First-principles data

* AmLaO₅RaZn (No. 69): r²SCAN cell volume per atom 15.3 Å3/atom
* Ti2NbAu (P4/mmm): r²SCAN cell volume per atom 16.7 Å3/atom
* C₁₆H₁₂BrNO₃ (No. 2): r²SCAN+rVV10 cell volume per atom 10.0 Å3/atom
* C₂Mn₃Sc (No. 38): r²SCAN cell volume per atom 11.7 Å3/atom
* Ba₄Pd (No. 139): r²SCAN+rVV10 cell volume per atom 53.1 Å3/atom
* Se₆TiU₂ (No. 12): r²SCAN+rVV10 cell volume per atom 27.9 Å3/atom
* C₇H₇NO₃ (No. 2): r²SCAN+rVV10 cell volume per atom 9.4 Å3/atom [lab value: volume = 9.92 Å³/atom (150 K, diffraction)]
* Ni₂PtSc₄ (No. 166): r²SCAN cell volume per atom 18.0 Å3/atom
* RbSn(SO4)2 (P-3): r²SCAN cell volume per atom 15.4 Å3/atom
* Au₅GeMg (No. 123): r²SCAN cell volume per atom 18.2 Å3/atom
* Sn₂Y (No. 65): r²SCAN cell volume per atom 26.4 Å3/atom
* Li₃Mn₃RhS₈ (No. 166): r²SCAN cell volume per atom 16.9 Å3/atom
* Bi₂CsRbYb₂ (No. 99): r²SCAN+rVV10 cell volume per atom 42.5 Å3/atom
* CsI₆K₂Pu (No. 146): r²SCAN+rVV10 cell volume per atom 49.7 Å3/atom
* Br₄IPd (No. 2): r²SCAN+rVV10 cell volume per atom 33.0 Å3/atom
* Br₃MgNa (No. 188): r²SCAN+rVV10 cell volume per atom 26.8 Å3/atom